{"compound": "Hg5S2Se2Te", "space_group": "R3m", "method": "r2SCAN", "heat of formation [eV/atom]": -0.21}
{"compound": "C1 Hf3 N3 Zr1", "space_group": "No. 47", "method": "HSE06", "remark": "without LO-TO splitting", "highest-frequency Γ mode without LO–TO splitting [cm⁻¹]": 618}
{"compound": "3R-MoS2", "space_group": "R3m", "experimental value": "volume 17.73 Å³/atom (diffraction)", "method": "rVV10", "average volume per atom [Å³/atom]": 18.4}
{"compound": "Cu4 Nb1 Rh1", "space_group": "No. 216", "method": "LDA", "heat of formation [eV/atom]": -0.13}
{"compound": "ordered LiBa0.5Sr0.5Sb", "space_group": "No. 164", "method": "N12", "remark": "without LO-TO splitting", "highest-frequency Γ mode without LO–TO splitting [cm⁻¹]": 346}
{"compound": "Cu2 Fe1 Ga4", "space_group": "No. 139", "system": "on the lattice of FeCu2Al4", "method": "r2SCAN", "remark": "doubtful: the cells may be in different spin or electronic states, so their differences needn't come from the stated change", "magnetic moment [μB/atom]": 0.24}
{"compound": "nitrogen", "space_group": "No. 63", "system": "+1.5% uniaxial strain along [010]", "experimental value": "N2 (Pa-3): optical gap 8.5 eV (film, 6 K, VUV absorption)", "method": "rev-vdW-DF2", "calculated E_gap [eV]": 6.99}
{"compound": "Ag1 B2 Ti2", "space_group": "No. 65", "method": "r2SCAN", "ρ_calc [g/cm³]": 6.290, "average nearest-neighbour interatomic distance [Å]": 2.130, "cell length a [Å]": 3.028, "cell parameter along the b axis [Å]": 11.89, "c lattice constant [Å]": 3.302, "mean Ag-site bond distance (CN = 2) [Å]": 2.548}
{"compound": "RuPtGa2", "space_group": "P4/mmm", "method": "HSE06", "average volume per atom [Å³/atom]": 13.9}
{"compound": "Mn5Fe3", "space_group": "R32", "method": "SevenNet-l3i5 (machine-learned potential)", "heat of formation [eV/atom]": 0.05}
{"compound": "Ba2BiTaO6", "space_group": "C2/m", "system": "+1% biaxial strain in the (100) plane", "method": "PBEsol", "strain energy Es [meV atom⁻¹]": 2.677, "half-trace of the in-plane stress tensor (compression negative) [GPa]": 2.718}
{"compound": "Al2 Ga1 Ti1", "space_group": "No. 139", "system": "on the lattice of ZrGaAl2", "method": "HSE06", "density of states N(E) averaged over approximately EF ± 0.2 eV [states/eV per atom]": 0.310, "average Fermi velocity [10⁵ m/s]": 6.856}
{"compound": "Cs2 I2 Na2 O1", "space_group": "No. 139", "method": "r2SCAN", "ε∞ (isotropic average)": 3.117, "static refractive index n(0) averaged over directions": 1.766, "Δn (ne − no)": 0.067}
{"compound": "GaAlNAs", "space_group": "P3m1", "system": "at 9 GPa", "method": "LDA+SOC", "average volume per atom [Å³/atom]": 14.9}
{"compound": "Sn1 Te4 Tl2 Zn2", "space_group": "No. 12", "method": "WC", "calculated E_gap [eV]": 0.27}
{"compound": "Cu1 Hf2 Zr3", "space_group": "No. 123", "method": "r2SCAN", "average volume per atom [Å³/atom]": 21.0}